First-principles data

Calculations on Sc2Ge (space group P63/mmc) with PET-OMAD-S (machine-learned potential) yield a formation energy from the elements of -0.7 eV atom⁻¹. Calculations on HfSiC2 (space group R3m) with SCAN yield a formation energy from the elements of -0.1 eV atom⁻¹. With DFT (PBEsol), we obtain for Sc3RhAu2 (space group P-3m1) a formation energy from the elements of -0.8 eV atom⁻¹. Calculations on K4H3I (space group Pm-3m) with AM05 yield a formation energy from the elements of -0.5 eV atom⁻¹. Calculations on NiRuAl2 (space group P4/mmm) with r2SCAN meta-GGA yield a formation energy from the elements of -0.7 eV atom⁻¹. With DFT (PBEsol), we obtain for Y2LuB6 (space group R-3m) a formation energy from the elements of -0.7 eV atom⁻¹. With DFT-LDA, we obtain for 3C-carborundum (remark: doubtful: it includes the strain energy of another functional's geometry) a formation energy from the elements of -0.3 eV atom⁻¹. When it is measured, the formation enthalpy is -66.9 kJ/mol (cubic, 298 K). With DFT (PBE), we obtain for Ti4Al2CN (space group P-3m1) (remark: doubtful: it includes the strain energy of another functional's geometry) a formation energy from the elements of -1.0 eV atom⁻¹. With revPBE, we obtain for MoTaCN (space group P3m1) a formation energy from the elements of -0.4 eV atom⁻¹. Calculations on In3P2N (space group I-4m2) with PET-OMAD-S (machine-learned potential) yield a formation energy from the elements of 0.0 eV atom⁻¹. With PET-OMat-S (machine-learned potential), we obtain for Cs2AuSbCl6 (space group Fm-3m) a formation energy from the elements of -1.3 eV atom⁻¹. Calculations on cubic perovskite cesium cadmium trichloride with PBEsol+D3 yield a formation energy from the elements of -1.7 eV atom⁻¹. Experimentally, CsCdCl3 (6-layer polytype, P63/mmc) has a formation enthalpy of -873 kJ/mol, or -1.81 eV/atom (powder, 298.1 K, solution calorimetry).